Calculated properties

DFT-r2SCAN run on tetragonal germanium dioxide, +2% axial strain in the [110] direction finished: wavenumber of the lowest-lying optical phonon at the Brillouin zone centre (negative if imaginary) = 170.6 cm^-1, relative permittivity ε_r (electronic contribution, averaged over directions) = 4.038, polarization-averaged long-wavelength refractive index = 2.009; vs observed: unstrained GeO2 (P42/mnm): electronic permittivity 4.1 (in the basal plane); unstrained GeO2 (tetragonal, rutile, P42/mnm): refractive index 2.05
DFT-PBEsol run on PdAu2Sn4 [R-3m, #166] finished: wavenumber of the lowest-lying optical phonon at the Brillouin zone centre (negative if imaginary) = 27.78 cm^-1
DFT-PBEsol run on Ba2Mg2As2O [P63/mmc, #194] finished: wavenumber of the lowest-lying optical phonon at the Brillouin zone centre (negative if imaginary) = 44.39 cm^-1, orientation-averaged phonon thermal conductivity at 300 K = 3.464 W/m-K, κ_lat ⊥ c at 300 K = 3.794 W/m-K, phonon thermal conductivity along the c-axis at 300 K = 2.804 W/m-K, mean κ_lat of the monoisotopic crystal at T = 300 K = 3.495 W/m-K
DFT-PBEsol run on Co2NiGe2 [R3m, #160], at 8 GPa finished: wavenumber of the lowest-lying optical phonon at the Brillouin zone centre (negative if imaginary) = 148.6 cm^-1
DFT-r2SCAN run on Ru3Zn [P-6m2, #187], +2% biaxial strain parallel to (10-10), zero out-of-plane strain finished: wavenumber of the lowest-lying optical phonon at the Brillouin zone centre (negative if imaginary) = 84.63 cm^-1
DFT-r2SCAN run on FeCo4Al3 [P4/mmm, #123] finished: wavenumber of the lowest-lying optical phonon at the Brillouin zone centre (negative if imaginary) = 127.5 cm^-1
PET-OMAD-S (machine-learned potential) run on Zr3C2 [R3m, #160] finished: wavenumber of the lowest-lying optical phonon at the Brillouin zone centre (negative if imaginary) = 107.4 cm^-1
DFT-PBEsol run on ordered PbGe0.75Sn0.25 [P3m1, #156] finished: wavenumber of the lowest-lying optical phonon at the Brillouin zone centre (negative if imaginary) = 12.16 cm^-1
DFT-PBEsol run on Ti2MoCu6 [P6/mmm, #191] finished: wavenumber of the lowest-lying optical phonon at the Brillouin zone centre (negative if imaginary) = 92.82 cm^-1, basal-plane ρ_e-ph at 300 K = 32.60 μΩ cm, phonon-limited resistivity along the c axis at 300 K = 10.71 μΩ cm, total EPC strength λ = 0.236, conduction-electron mean free path at 300 K = 7.880 nm
SOGGA11 run on AuGaTe2 [I-42d] finished: wavenumber of the lowest-lying optical phonon at the Brillouin zone centre (negative if imaginary) = 28.20 cm^-1
optB88-vdW run on rock-salt yttrium nitride [Fm-3m, #225], +1.5% axial strain in the [001] direction finished: wavenumber of the lowest-lying optical phonon at the Brillouin zone centre (negative if imaginary) = 121.8 cm^-1
DFT-HSE06 run on V2Zn5Pt [C222, #21] finished: wavenumber of the lowest-lying optical phonon at the Brillouin zone centre (negative if imaginary) = 11.53 cm^-1
EAM (force field) run on ordered W0.625Mo0.375 [P-4m2, #115] finished: wavenumber of the lowest-lying optical phonon at the Brillouin zone centre (negative if imaginary) = 126.1 cm^-1
DFT-r2SCAN run on Na2CuAsS4 [I-42m, #121] finished: wavenumber of the lowest-lying optical phonon at the Brillouin zone centre (negative if imaginary) = 74.93 cm^-1
DFT-HSE06 run on FePd (iron palladium) [I41/amd, #141], (001) in-plane biaxial strain of +0.5% finished: wavenumber of the lowest-lying optical phonon at the Brillouin zone centre (negative if imaginary) = -245.0 cm^-1
DFT-r2SCAN run on Ca2Pd3In [R-3m] finished: wavenumber of the lowest-lying optical phonon at the Brillouin zone centre (negative if imaginary) = 73.94 cm^-1
DFT-PBEsol run on SrCa2NAs [P4/mmm, #123], keeping the SrCa2NSb lattice finished: wavenumber of the lowest-lying optical phonon at the Brillouin zone centre (negative if imaginary) = -32.92 cm^-1
DFT-PBEsol run on ScZrO [P4/nmm, #129] finished: wavenumber of the lowest-lying optical phonon at the Brillouin zone centre (negative if imaginary) = 115.9 cm^-1, basal-plane ρ_e-ph at 300 K = 55.59 μΩ cm, phonon-limited resistivity along the c axis at 300 K = 32.50 μΩ cm, total EPC strength λ = 0.658, conduction-electron mean free path at 300 K = 2.805 nm
DFT-PBEsol run on Pd5Ag [P4/mmm, #123] finished: wavenumber of the lowest-lying optical phonon at the Brillouin zone centre (negative if imaginary) = 68.41 cm^-1
DFT-HSE06 run on IrCuGa4 [P4/mmm, #123] finished: wavenumber of the lowest-lying optical phonon at the Brillouin zone centre (negative if imaginary) = 83.53 cm^-1
DFT-PBEsol run on CoMn3Ni4 [P4/mmm], +2.4% uniaxial strain along [110] (remark: not the ground state) finished: wavenumber of the lowest-lying optical phonon at the Brillouin zone centre (negative if imaginary) = 90.63 cm^-1
DFT-PBEsol run on Ag2Au3Zn [P4/mmm, #123] finished: wavenumber of the lowest-lying optical phonon at the Brillouin zone centre (negative if imaginary) = 45.95 cm^-1
PET-MAD-S 1.6 (machine-learned potential) run on Au3Cu5 [Cmmm, #65] finished: wavenumber of the lowest-lying optical phonon at the Brillouin zone centre (negative if imaginary) = 62.26 cm^-1
AM05 run on NaLiBe2Sb2 [P-3m1] finished: wavenumber of the lowest-lying optical phonon at the Brillouin zone centre (negative if imaginary) = 47.68 cm^-1
DFT-r2SCAN run on Au2SnGeBr6 [R-3, #148] finished: wavenumber of the lowest-lying optical phonon at the Brillouin zone centre (negative if imaginary) = -45.65 cm^-1, polarization-averaged long-wavelength refractive index = 2.551
SevenNet-l3i5 (machine-learned potential) run on δ′-NbN [P63/mmc], +0.8% uniaxial strain along [0001] finished: wavenumber of the lowest-lying optical phonon at the Brillouin zone centre (negative if imaginary) = 157.3 cm^-1
PET-OMAD-S (machine-learned potential) run on Ti3GaAl2 [Cmmm] finished: wavenumber of the lowest-lying optical phonon at the Brillouin zone centre (negative if imaginary) = 163.9 cm^-1
DFT-PBEsol run on Ni5Al4Si [P4/mmm, #123] finished: wavenumber of the lowest-lying optical phonon at the Brillouin zone centre (negative if imaginary) = 93.47 cm^-1
DFT-r2SCAN run on Fe2Co3Mn [P4mm, #99] finished: wavenumber of the lowest-lying optical phonon at the Brillouin zone centre (negative if imaginary) = 78.96 cm^-1
DFT-r2SCAN run on Ba4SrAu2S7O [Cm, #8], (100) in-plane biaxial strain of +1.5% finished: wavenumber of the lowest-lying optical phonon at the Brillouin zone centre (negative if imaginary) = 40.39 cm^-1
DFT-HSE06 run on HfRhCuAl [F-43m, #216] finished: wavenumber of the lowest-lying optical phonon at the Brillouin zone centre (negative if imaginary) = 100.5 cm^-1
SevenNet-0 (machine-learned potential) run on PtPd2 [P-3m1, #164], (0001) in-plane biaxial strain of +2% finished: wavenumber of the lowest-lying optical phonon at the Brillouin zone centre (negative if imaginary) = 63.90 cm^-1